DFT results

Within DFT-LDA, BaCaRu2O6 (space group P4/mmm) is found to have a net magnetic moment μ of 0.20 μB/atom.
Within WC, AlCu (space group Pm-3m, #221) is found to have an average DOS within approximately ±0.2 eV of the Fermi level of 0.317 states/eV per atom and a mean magnitude of the group velocity on the Fermi surface of 8.967 10⁵ m/s.
A sheet of TiSSe (on the lattice of ZrSSe) was studied in HSE06 hybrid DFT, where its calculated smallest direct gap equals 0.989 eV.
KLaSn2O6 (space group P4/mmm, #123) was studied in MACE-MPA-0 (machine-learned potential), where its G_VRH equals 82.00 GPa, its Young's modulus E in the Hill approximation equals 207.5 GPa, its c11 equals 268.7 GPa, its c12 equals 74.11 GPa, its c13 equals 90.98 GPa and its c33 equals 279.8 GPa.
TaWSi4 (space group Cmmm, #65) (uniaxial [001] strain of -0.75%) was studied in r2SCAN meta-GGA, where its average DOS within approximately ±0.2 eV of the Fermi level equals 0.222 states/eV per atom, its energy difference ΔE with respect to the unstrained lattice equals 1.148 meV atom⁻¹ and its applied uniaxial stress (σ > 0 for tension) equals -3.430 GPa.
MoNiSi (space group F-43m) was studied in rev-vdW-DF2, where its average DOS within approximately ±0.2 eV of the Fermi level equals 1.182 states/eV per atom, its mean magnitude of the group velocity on the Fermi surface equals 2.072 10⁵ m/s, its spin polarization near the Fermi level equals 15.95 % and its largest on-site spin moment equals 0.897 μB.
LiCl (space group P63mc) was studied in r2SCAN meta-GGA, where its volume per atom equals 20.6 Å³ per atom. In experiments on LiCl (Fm-3m), the volume is 17.00 Å³/atom (diffraction).
Within GFN1-xTB (tight binding), WMo3S8 (space group P-6m2, #187) ((0001) in-plane biaxial strain of +2%, no out-of-plane cell relaxation) (remark: doubtful: it relaxed to a cell whose proportions differ from the given one's by over 8%) is found to have an energy difference ΔE with respect to the unstrained lattice of 8.706 meV atom⁻¹ and an average in-plane stress (σxx + σyy)/2 (tensile > 0) of 3.818 GPa.
Within r2SCAN meta-GGA, MgCdZnO3 (space group Cm, #8) (ε_biax = +0.5% in the (001) plane) is found to have an energy difference ΔE with respect to the unstrained lattice of 0.268 meV atom⁻¹ and an average in-plane stress (σxx + σyy)/2 (tensile > 0) of 0.731 GPa.
SnCdO2 (space group I4mm, #107) was studied in MACE-MPA-0 (machine-learned potential), where its volume per atom equals 18.8 Å³ per atom.
Within PBE+U, BiCoO2F2 (space group C2/c, #15) is found to have a largest on-site spin moment of 3.100 μB.
Within r2SCAN meta-GGA, RbAlPBr (space group Cc, #9) (ε_biax = +1% in the (100) plane) is found to have a calculated smallest direct gap of 2.502 eV.
Within GGA-PBE, SnSi7C8 (space group R3m, #160) is found to have a calculated energy gap of 0.38 eV.
Cs2PtC2 (space group P-3m1, #164) (ε_biax = -0.75% in the (10-10) plane) was studied in GGA-PBE, where its calculated energy gap equals 1.15 eV.
Within RPBE, NbTi3Si8 (space group Pmm2, #25) is found to have a formation energy per atom of -0.49 eV/atom.
Within r2SCAN meta-GGA, Mg2ZnO3 (space group P-6m2, #187) (ε_biax = -1% in the (0001) plane) is found to have an εzz (z normal to the (0001) plane) of 0.844 %.